Simulation summary

crystal	space group	system	functional	remark	result	measured
HgZn$_{2}$S$_{2}$Te	No. 156	-	HSE	doubtful: the k-mesh, or the interpolation on it, may be too coarse	calculated maximum bandgap in the neighbourhood of the Fermi energy 0.283 eV; calculated ε(lowest unoccupied) − ε(highest occupied) 0.283 eV	-
ScZrN$_{2}$	No. 166	(11$\bar{2}$0) face, 9.6 Å thick film	HSE12s	-	calculated bandgap 0.00 eV	-
Ga$_{2}$SbS$_{4}$	No. 87	(1 0 0) face, 10.8 Å thick film	rev-vdW-DF2	-	WF 5.71 eV	-
In4Al7GeP12	P1	middle pair	r2SCANh	doubtful: it includes the strain energy of another functional's geometry	pair interaction energy (negative = attractive) -0.251 eV	-
KTcO$_{3}$	No. 11	neutral V$_\text{O}$ defect (4-fold site), 30 atoms/cell	r²SCAN	-	average outward movement of the atoms coordinating the defect site -0.248 Å; largest displacement magnitude among host-lattice atoms 1.279 Å	-
Y$_{2}$PTe	No. 166	(11$\bar{2}$0) face, 8.1 Å thick film	r²SCAN	-	average nearest-neighbor distance ⟨d$_{NN}$⟩ 2.818 Å; slab thickness d between the centres of the outermost atoms 6.655 Å; minimum interatomic distance 2.697 Å	-
GaAlBN$_{3}$	No. 4	Ge$_\text{B}$ defect, 1 of 6 replaced	MS0	-	net spin magnetization integrated over the cell 1 μ_B; maximum site-projected spin moment 0.145 μ_B	-
cubic perovskite TlMnCl$_{3}$	-	Fe$_\text{Mn}$ defect, 1 of 6 replaced	GGA-PBEsol	-	net spin magnetization integrated over the cell 1 μ_B; maximum site-projected spin moment 4.261 μ_B	-
Ti$_{5}$In$_{4}$Al	No. 123	-	DFT-LDA	-	N(E) within ~0.2 eV of E$_{F}$ 0.898 states/eV per atom	-
NbRu5NiAl5	I-4m2	neutral N interstitial, 24-atom cell, from the pure elements	r²SCAN	-	E$_{f}$ 1.34 eV	-
Co2B2O5	P-1	Cd substituting for Co (site 2 of 2), 1 in 8	AK13	-	net spin magnetization integrated over the cell 21 μ_B; maximum site-projected spin moment 2.760 μ_B	-
MoP	No. 194	neutral P$_\text{i}$ defect, biaxial ε$_{∥}$ = +1% on (0001), 36 atoms/cell	GGA-PBEsol	-	N(E) within ~0.4 eV of E$_{F}$ 0.406 states/eV per atom	-
Ba$_{2}$SrAg$_{2}$	No. 127	-	r²SCAN	-	lattice parameter a 8.891 Å; c lattice constant 4.875 Å	-
TaMnNi$_{3}$Rh$_{3}$	No. 38	-	PBEsol+SOC	-	N(E) within ~0.4 eV of E$_{F}$ 1.016 states/eV per atom; maximum site-projected spin moment 3.350 μ_B; largest magnitude of the atomic orbital moment μ$_{L}$ 0.034 μ_B	-
A15 V$_{3}$Ge	-	-	PET-OMat-S (machine-learned potential)	-	average volume per atom 13.5 Å³/atom	volume 13.69 Å³/atom (diffraction)
NiAs-type PdTe	-	(10$\bar{1}$0) face, 3.6 Å thick film	PBEsol+DMFT	-	largest lasting magnetic moment of any d shell in the paramagnetic regime 0.029 μ_B; largest instantaneous d-shell magnetic moment 0.698 μ_B; quasiparticle mass enhancement 1.025	-
Sb2Se3	P21/m	(010) surface, 4.0 Å film	HISS	-	calculated E$_{g}$^dir 2.743 eV	bulk Sb2Se3 (orthorhombic, Pnma): smallest direct gap 1.17 eV (298 K)
CsCrSe2	R-3m	-	HSE	-	electron effective mass 0.39 m0	-
ZrTiO$_{4}$	No. 109	-	GGA-PBEsol	-	average volume per atom 11.5 Å³/atom	-
Pb$_{4}$S$_{2}$SeTe	No. 25	I$_\text{Te}$ defect, 1 of 4 replaced	PET-OMat-S (machine-learned potential)	-	substitution energy E$_{sub}$ -0.07 eV	-
AgCoTe2	R-3m	-	GGA-PBEsol	-	N(E) within ~0.4 eV of E$_{F}$ 0.474 states/eV per atom	-
CaV$_{3}$Sb$_{4}$	No. 69	Sn$_\text{Sb}$ defect (6-fold site), 1 of 16 replaced	r2SCAN+SOC	-	N(E) within ~0.4 eV of E$_{F}$ 0.715 states/eV per atom	-
BaPbF$_{6}$	No. 166	-	HSE	-	lattice parameter a 7.654 Å; c lattice constant 7.652 Å	a = 7.45, c = 7.53 Å (diffraction)
Mg2ZrRh	F-43m	Cd substituting for Mg (next to 4 Mg and 4 Zr), 1 in 16	vdW-DF2	-	N(E) within ~0.4 eV of E$_{F}$ 0.828 states/eV per atom	-